{"compound": "Ga3Al3As2Sb4", "space_group": "Cm", "system": "under biaxial strain of -2.4% in the (100) plane", "method": "DFT (PBE)", "calculated direct gap Eg,dir [eV]": 0.187}
{"compound": "Ga2AlSbAs2", "space_group": "I-4m2", "method": "DFT-LDA", "calculated electronic band gap [eV]": 0.34}
{"compound": "IrRhNiAl3", "space_group": "P3m1", "method": "SevenNet-0 (machine-learned potential)", "remark": "without LO-TO splitting", "highest Γ-point phonon frequency [cm-1]": 267}
{"compound": "fcc Ag", "method": "r2SCAN meta-GGA", "atomic volume [Å3/atom]": 17.3, "measured": "volume = 16.87 Å³/atom (diffraction)"}
{"compound": "Sc2SeTe2", "system": "sheet", "method": "DFT (PBEsol)", "remark": "doubtful", "electron affinity χ [eV]": 4.72}
{"compound": "PtCu2Al3", "space_group": "Fmm2", "system": "at 4.5 GPa", "method": "MS2", "electronic density of states near the Fermi level (within about 0.2 eV) [states/eV per atom]": 0.337}
{"compound": "MoNbSe4", "space_group": "P-6m2", "system": "at 2 GPa", "method": "GFN1-xTB (tight binding)", "electronic density of states near the Fermi level (within about 0.2 eV) [states/eV per atom]": 0.789}
{"compound": "InGa2Al2As5", "space_group": "Cm", "method": "DFT (PBE)", "harmonic average of the effective mass of holes over crystal directions [mₑ]": 0.102}
{"compound": "Zn2Sn3O8", "space_group": "C2/m", "method": "PBE+D3(BJ)", "atomic volume [Å3/atom]": 12.8}
{"compound": "Zr2As2ClBr", "system": "sheet", "method": "DFT (PBEsol)", "remark": "doubtful", "electron affinity χ [eV]": 3.96}
{"compound": "WSi2", "space_group": "P6/mmm", "method": "LAK", "remark": "doubtful", "average electron speed at the Fermi level [10⁵ m/s]": 7.745}
{"compound": "W2MoSi6", "space_group": "C2/m", "system": "-4.5% biaxial (001) strain at constant perpendicular cell length", "method": "PET-OMAD-S (machine-learned potential)", "strain energy per atom [meV/atom]": 102.7, "average in-plane stress (σxx + σyy)/2 (tensile > 0) [GPa]": -30.73}
{"compound": "Ga3P2Sb", "space_group": "P3m1", "method": "PBE+D3(BJ)", "atomic volume [Å3/atom]": 23.2}
{"compound": "HgZn2O3", "space_group": "R3", "system": "under biaxial strain of +1.2% in the (0001) plane", "method": "SevenNet-0+D3(BJ) (machine-learned potential)", "strain energy per atom [meV/atom]": 1.747, "average in-plane stress (σxx + σyy)/2 (tensile > 0) [GPa]": 1.662}
{"compound": "TiFeO3", "space_group": "Cmcm", "method": "DFT (PBE)", "electronic density of states near the Fermi level (within about 0.2 eV) [states/eV per atom]": 0.387, "spin polarization near EF [%]": -99.46, "largest on-site spin moment [Bohr magnetons]": 3.606, "measured": "TiFeO3 (ilmenite, R-3): ordered moment = 4 μB (for Fe)"}
{"compound": "GeSi2S6", "space_group": "C222", "method": "MACE-MPA-0 (machine-learned potential)", "atomic volume [Å3/atom]": 28.8}